First-principles data

1. Sr3Cu2Mg2P4 in P-3m1: PBEsol average volume per atom 21.2 Å³ per atom
2. VPd2Au in P4/mmm, no. 123, uniaxially strained by +1.5% along [100]: SevenNet-0 (machine-learned potential) average volume per atom 15.4 Å³ per atom
3. BeZnSe2 in R-3m, no. 166: r2SCAN+D3(BJ) average volume per atom 16.5 Å³ per atom
4. Ca2CdO3 in Immm, no. 71: vdW-DF3-opt2 average volume per atom 14.4 Å³ per atom
5. TiAg3 in P63/mmc: r2SCAN average volume per atom 17.3 Å³ per atom
6. Cu5Ga in Cmmm, no. 65: LDA average volume per atom 11.6 Å³ per atom
7. phi-AgIn2, -1.5% biaxial strain parallel to (110): TM average volume per atom 21.4 Å³ per atom; vs lab value: unstrained AgIn2 (I4/mcm): volume 22.17 Å³/atom (diffraction)
8. K2S2O5 in P21/m, -0.75% biaxial strain in the (001) plane: HSE06 average volume per atom 18.1 Å³ per atom; vs lab value: unstrained K2S2O5 (P21/m): volume 17.50 Å³/atom (diffraction)
9. Be3ZnSe4 in P-43m, no. 215: r2SCAN average volume per atom 18.6 Å³ per atom
10. GaIn3As2BiSb in Cm, no. 8: PET-OMat-S (machine-learned potential) average volume per atom 32.2 Å³ per atom
11. Ba3CoO6 in C2/m, no. 12: r2SCAN average volume per atom 15.8 Å³ per atom
12. NaCl-type gallium telluride, +1.5% biaxial strain parallel to (001): optB88-vdW average volume per atom 26.6 Å³ per atom; vs lab value: unstrained GaTe (C2/m): volume 29.94 Å³/atom (diffraction)
13. palladium monosilicide in Pm-3m, no. 221: PBEsol average volume per atom 13.9 Å³ per atom; vs lab value: PdSi (Pnma): volume 14.65 Å³/atom (diffraction)
14. Si5C3 in R3m, +2% uniaxial strain along [0001]: Tersoff (force field) average volume per atom 12.2 Å³ per atom
15. ScMnAu4 in P4/mmm, no. 123: HSE06 average volume per atom 17.8 Å³ per atom
16. In2AlGaNAs3 in Cm: LDA average volume per atom 21.1 Å³ per atom